Simulation summary

Crystal, Space group, Case, Method, Remark, Result, lab value
rutile niobium dioxide, -, non-spin-polarized, r²SCAN, -, formation energy -2.74 eV per atom, "NbO2 (rutile type, P42/mnm): formation enthalpy -797 kJ/mol"
LaPt₃Se₄, Pm3̄n, (211) slab, r²SCAN, "on (211), nearest to Pt", "E_ads(dissociated CH₄, adjacent fragments, r2SCAN) -0.18 eV", -
Ba₂SnTe₃, C2/c, (201̄) slab, r²SCAN+rVV10, -, IP 4.41 eV, -
Mg8Hg3ReS12, P1, -, r²SCAN, -, average volume per atom 23.4 Å³/atom, -
AsSY₂, R3̄m, -, r²SCAN+rVV10, -, elongation of the Wulff shape 1; flatness of the minimum-surface-energy crystal shape 1.008; area fraction of the dominant facet family in the Wulff shape 99 %; Wulff-averaged surface energy 0.90 J/m2; 5 nm particle formation energy -1.914 eV per atom; Wulff shape sphericity Ψ 0.81, -
As₃O₇Ru, Cmcm, -, r²SCAN+rVV10, -, density ρ 5.28 g/cm3; E_compound − E_competing phases 184 meV per atom; atomization energy per atom 4.35 eV per atom; total density of states (TDOS) at EF 0.13 per eV per atom, -
CuMnO2, C2/m, -, r²SCAN+U, -, B0 127 GPa, "bulk modulus 116 GPa (monoclinic distorted delafossite, powder, synchrotron XRD in diamond anvil cell)"
calcite-type gallium borate, R3̄c, -, G0W0 with spin-orbit coupling, -, computed bandgap 7.27 eV, -
As₇In₂₄O₅₆Ta, C2, -, HSE06, -, computed band gap with SOC 2.63 eV, -
Li₂NiO₈Sn₃, R3̄m, -, r²SCAN+U, -, formation energy -1.93 eV per atom, -
Al₂Ba₄S₅Te₂, P4/mbm, -, HSE06, -, computed minimum vertical gap between the valence and conduction bands 3.59 eV; computed band gap with SOC 3.38 eV, -
C₆Ti₅Zr, C2/m, "neutral Vac_C, at the C-rich extreme", r²SCAN, -, formation energy E_f 0.64 eV, -
scandium selenite, P6₃/m, -, G0W0 with the Bethe-Salpeter equation (from r²SCAN), -, G0W0-BSE energy of the first direct exciton 6.17 eV; computed excitonic binding energy entering the optical bandgap 1.06 eV, -
bismuth oxyselenide, I4/mmm, -, r²SCAN+D4, -, formation energy -1.10 eV per atom, "formation enthalpy -437.7 kJ/mol, or -0.9072 eV/atom (298 K, temperature dependence of measured decomposition pressure)"
Ge₂Ta₃, P4/mbm, -, PBEsol, -, modulus of elasticity in shear 95 GPa; Young's modulus E 247 GPa, -
Ag₅In₇Na, Imm2, -, r²SCAN, -, modulus of elasticity in shear 20 GPa; Young's modulus E 54 GPa, -
Zn2TaN3, Cmc21, (010) surface, r²SCAN+rVV10, -, IP 5.28 eV, -
Ga₂Sr₃, C2/c, -, r²SCAN+rVV10, -, modulus of elasticity in shear 14 GPa; Young's modulus E 36 GPa, -
CaVSiO5, C2/c, -, HSE06, -, magnetization M 0.00 μB/atom, -
BaSr2SiO5, I4/mcm, -, r²SCAN, -, formation energy -3.22 eV per atom, -
Cu₂HgSnTe₄, I4̄2m, Hᵢ, a hydrogen-like model (on r²SCAN's band mass), a hydrogen-like estimate, "donor ionisation energy EC − ED calculated with HSE06 0.01 eV; distance of the deepest charge transition level from the closer band edge, calculated with HSE06 0.01 eV", -
InO₅V₂, Cmcm, -, r²SCAN, -, formation energy -2.36 eV per atom, -
Ga₈NSb₇, F4̄3m, -, r²SCAN, -, average volume per atom 26.2 Å³/atom, -
O₄Ti₃, I4/mmm, -, PBEsol, -, B0 237 GPa, -